First-principles data

Al3As2Sb (space group I-4m2), ε_[001] = +0.75%, uniaxial by DFT (r2SCAN) (remark: doubtful) -> me* 0.33 m_e
NbCaAsO6 (space group P312) by SCAN -> me* 0.69 m_e
Al2LuLaO6 (space group R32) by DFT-PBE -> me* 1.69 m_e
TiSrO3 (space group P63/mmc), +1.2% biaxial strain parallel to (0001) by DFT-PBE -> me* 0.68 m_e [experiment: TiSrO3 (Pm-3m): electron mass 1.5 mₑ (a cyclotron mass, at a low temperature, by quantum oscillations, on electron-doped single crystals)]
NbTaLi2O6 (space group R-3) by DFT-PBE -> me* 0.60 m_e
SnTi3O8 (space group C2/m), +2.4% biaxial strain parallel to (001) by DFT (LDA) -> me* 0.71 m_e
Ag6MgCl8 (space group Fm-3m) by GFN1-xTB (tight binding) -> me* 0.69 m_e
HfGeSi2O8 (space group I-4m2), -3% biaxial strain parallel to (001) by DFT-PBEsol -> me* 0.37 m_e
Zn2CdMgO4 (space group Amm2) by DFT (LDA) -> me* 0.17 m_e
ordered W0.25Mo0.75S2 (space group Imm2), +3% (010) biaxial strain, out-of-plane dimension fixed by GFN1-xTB (tight binding) -> me* 0.73 m_e
InSc5N6 (space group C2/m) by DFT-PBE -> me* 0.42 m_e
wurtzite SiC, +1.6% (10-10) biaxial strain, out-of-plane dimension fixed by GFN1-xTB (tight binding) -> me* 0.56 m_e [experiment: unstrained SiC (phase not stated): electron mass 0.6 m_e (mean value)]